Calculated properties

the TiIrSi2 (100) surface (Pmn21) (3.9 Å thin film) was studied in DFT-r2SCAN (remark: doubtful: it includes the strain energy of another functional's geometry), where its surface energy σ equals 1.56 J/m^2.
TaP (I41md) was studied in DFT-PBE (remark: doubtful: it includes the strain energy of another functional's geometry), where its E_form equals -0.95 eV per atom.
the Li2ZnGe (110) surface (F-43m) (4.3 Å thin film) was studied in DFT (LDA), where its surface energy σ equals 0.92 J/m^2.
Within MACE-MPA-0 (machine-learned potential), the Pt2GeSi (010) surface (P21/m) (7.4 Å thin film) is found to have a surface energy σ of 1.21 J/m^2.
Zn2SnSiN4 (Pc) was studied in DFT-PBE, where its CBM effective mass equals 0.18 m_0.
Within DFT-PBE, Ga3BP4 (R3m) is found to have a stiffness matrix element C13 of 39.99 GPa, a stiffness matrix element C33 of 206.0 GPa and a stiffness matrix element C44 of 53.53 GPa.
niobium phosphide (I41md) was studied in DFT-PBEsol, where its E_form equals -1.11 eV per atom.
MnRuAs (P-62m) was studied in DFT-PBE, where its cell volume per atom equals 14.8 Å³ per atom. Experiment gives it a volume of 14.76 Å³/atom (diffraction).
the MgZnTe2 (11-20) surface (R3m) (8.8 Å thin film) was studied in HSE06@PBE, where its theoretical E_g equals 2.86 eV.
the Sc2AlN3 (010) surface (C2/c) (13.9 Å thin film) was studied in RPBE, where its electron affinity equals 3.10 eV.
Within PW91, the tungsten phosphide (11-20) surface (P-6m2) (8.0 Å thin film) is found to have an E_vac − E_F of 4.71 eV.
Within PBE+D3(BJ), an isolated sheet of silicon disulfide (P42/nmc) (4 monolayers) is found to have a cleavage energy E_cl of 0.33 J/m^2.
Within AM05, the α-quartz germania (0001) surface (P3221) (9.5 Å thin film) is found to have a surface energy σ of 0.64 J/m^2.
the bcc iron (111) surface (6.6 Å thin film) was studied in DFT-PBE, where its total magnetic moment per atom equals 2.55 μB/atom.
A slab cut parallel to the (100) plane of SnSi (around 11 angstroms thick, outermost silicon swapped out for germanium) was studied in PBE+rVV10L (remark: doubtful), where its density of states N(E) averaged over approximately E_F ± 0.2 eV equals 0.387 states/eV per atom.
the TiHfCN (110) surface (P4/mmm) (4.5 Å thin film) was studied in DFT-PBE, where its E_vac − E_F equals 2.74 eV.
Within GFN1-xTB (tight binding), TaNbW2Se6S2 (Pm) is found to have a density of states N(E) averaged over approximately E_F ± 0.4 eV of 0.494 states/eV per atom and an alloy formation enthalpy from the Pmm2 parent compounds TaNbW2Se8 and TaNbW2S8 of -17.50 meV/atom.
α-bismuth ferrite was studied in DFT-HSE06, where its theoretical max. energy gap near E_F equals 3.449 eV, its theoretical electronic gap between occupied and empty levels equals 3.449 eV and its largest local spin magnetic moment μ_spin equals 3.928 μB. Experiment gives it an ordered moment of 3.8 μB (for Fe, approximate).
A neutral V_O center in cubic calcium titanate (40-atom supercell, referenced to the pure elements) was studied in DFT-PBE (remark: doubtful: it includes the strain energy of another functional's geometry), where its formation enthalpy equals 5.23 eV.
Zn substituting for B (site 1 of 4) in GaB2As3 (P3m1) (1 in 16) was studied in PBE+D3(BJ) (remark: doubtful: it includes the strain energy of another functional's geometry), where its substitutional energy equals -0.27 eV.
the rutile tungsten dioxide (100) surface (12.4 Å thin film) was studied in DFT-PBEsol, where its surface energy σ equals 1.85 J/m^2.
Within LDA (VWN), half-Heusler ScAuSn is found to have a theoretical E_g of 0.15 eV.
NaLiTaNbO6 (R3) was studied in MACE-MPA-0 (machine-learned potential), where its Hill shear modulus equals 56.49 GPa, its Young's modulus E in the Hill approximation equals 142.2 GPa, its stiffness matrix element C11 equals 182.2 GPa, its stiffness matrix element C12 equals 49.30 GPa, its stiffness matrix element C13 equals 56.75 GPa and its stiffness matrix element C33 equals 195.1 GPa.
GaAlO3 (R-3) was studied in PBE+D3, where its theoretical E_g equals 3.65 eV. Experimentally, GaAlO3 (alloy, R-3c) has a band gap of 6.45 eV (film, XPS energy-loss onset).
C40 tungsten disilicide was studied in rev-vdW-DF2 (remark: doubtful: it includes the strain energy of another functional's geometry), where its E_form equals -0.16 eV per atom. As measured, WSi2 (I4/mmm) has a formation enthalpy of -93.5 kJ/mol (298 K).
Within DFT-PBE, the (001) surface of W2Mo5 (C2/m) (10.3 Å film) is found to have a density of states N(E) averaged over approximately E_F ± 0.2 eV of 0.866 states/eV per atom.
The (100) surface of GeSiO4 (P-421m) (8.6 Å film) was studied in HSE06@PBE, where its E_vac − E_VBM equals 9.81 eV.
A neutral V_In center in Cu2InAlO4 (C2/m) (biaxially strained by -0.5% in the (001) plane (ordered-cell indices), supercell of 32 atoms) was studied in DFT-PBEsol, where its net spin magnetisation per cell equals 2.998 μB and its largest local spin magnetic moment μ_spin equals 0.236 μB.
the titanium monosilicide (110) surface (Fm-3m) (8.9 Å thin film) was studied in DFT-PBEsol, where its density of states N(E) averaged over approximately E_F ± 0.2 eV equals 0.691 states/eV per atom.
The (11-20) surface of SiC (R-3m) (4.6 Å film) was studied in rev-vdW-DF2, where its theoretical E_g equals 0.00 eV. In experiments on bulk SiC (phase not stated), the band gap is 3.26 eV.
Within DFT-PBEsol, the barium disilicide (11-20) surface (P6/mmm) (4.1 Å thin film) is found to have a density of states N(E) averaged over approximately E_F ± 0.2 eV of 0.474 states/eV per atom.
Ru2NiAl3 (Cmmm) was studied in DFT-PBE (remark: doubtful), where its density of states N(E) averaged over approximately E_F ± 0.2 eV equals 0.254 states/eV per atom.